According to LDA, monoclinic Mg5CdSe4S2 [No. 8] has a theoretical E_gap of 2.4 eV.
At the PBE level, monoclinic ordered Sn0.5Ge0.5O2 [No. 5] shows a theoretical E_gap of 2.5 eV.
According to HSE06, LiAgNb2O6 [R3] has a theoretical E_gap of 3.9 eV.
Experimentally, bulk BP (zinc blende, F-43m) has a band gap of 2.0 eV. At the SCAN level, the zinc-blende boron monophosphide (110) surface (6.4 Å thick film) shows a theoretical E_gap of 0.9 eV.
At the HSE06 level, rhombohedral KSbO3 (potassium metaantimonate) [No. 148] shows a theoretical E_gap of 4.2 eV.
At the PBE level, the α-cristobalite-like carbon dioxide (100) surface (6.1 Å thick film) shows a theoretical E_gap of 4.9 eV.
According to HSEsol, orthorhombic Cs2PbSnI5Cl [No. 47] has a theoretical E_gap of 1.5 eV.
At the r²SCAN level, rhombohedral YFe3 [No. 166] shows a theoretical E_gap of 0.0 eV.
According to HSE06@PBE, monoclinic In2Al5AsSb3P3 [No. 8] has a theoretical E_gap of 1.3 eV.
According to HSE06, rhombohedral ordered In0.5Ga0.5S [No. 160] has a theoretical E_gap of 1.8 eV.
At the HSEsol level, the monoclinic ordered HgSe0.2Te0.8 (010) surface [No. 8] (9.1 Å thick film) shows a theoretical E_gap of 1.2 eV.
At the HSE06@PBE level, the (111) surface of antifluorite Li2Te [Fm-3m] (7.4 Å film) shows a theoretical E_gap of 3.7 eV.
At the PBE0@PBE level, a nanosheet of orthorhombic ordered GeTe0.5Se0.5 [No. 26] (2-layer) (remark: doubtful: the cells may differ in a second way, such as a distortion that only some of them made, so their differences needn't come from the stated change) shows a theoretical E_gap of 1.5 eV.
According to PW91, the trigonal ordered Cd0.5Hg0.5Te (11-20) surface [No. 156] (4.7 Å thick film) has a theoretical E_gap of 2.1 eV.
According to LDA, the (001) surface of CaC2 [I4/mmm] (12.7 Å film) has a theoretical E_gap of 1.4 eV.
According to LDA, the trigonal Al2GaP2As (11-20) surface [No. 156] (3.9 Å thick film) has a theoretical E_gap of 1.9 eV.
Experiment gives bulk Sb (amorphous) a band gap of 0.1 eV. At the WC level, the rhombohedral elemental antimony (10-11) surface [No. 166] (10.8 Å thick film) shows a theoretical E_gap of 0.0 eV.
Experiment gives PbS (Fm-3m) a band gap of 0.41 eV (powder, diffuse reflectance). At the B3PW91 level, galena (lead sulphide) [No. 225] shows a theoretical E_gap of 1.5 eV.
As measured, bulk KCl (Fm-3m) has a band gap of 8.5 eV. At the PBE0@PBE level, the (001) surface of KCl (muriate of potash) (15.6 Å thick film) shows a theoretical E_gap of 7.0 eV.
Measurements on bulk SiO2 (phase not stated) find a band gap of 9.0 eV (300 K). According to r²SCAN, the (110) surface of beta-cristobalite SiO2 [I-42d] (8.8 Å film) has a theoretical E_gap of 4.3 eV.
According to PBE, monoclinic MnCo2ZnF8 [No. 6] has a theoretical E_gap of 0.5 eV.
According to r²SCAN+SOC, NaSrP [P-62m] has a theoretical E_gap of 1.8 eV.
In the lab, bulk ZnO (zinc blende, F-43m) shows a band gap of 3.27 eV. At the PBE0@PBE level, the B3 zinc(II) oxide (110) surface (9.8 Å thick film) shows a theoretical E_gap of 3.4 eV.
At the PBE level, the (100) surface of HgLiTe [Pnma] (15.7 Å film) (remark: doubtful: the cells may differ in a second way, such as a distortion that only some of them made, so their differences needn't come from the stated change) shows a theoretical E_gap of 0.0 eV.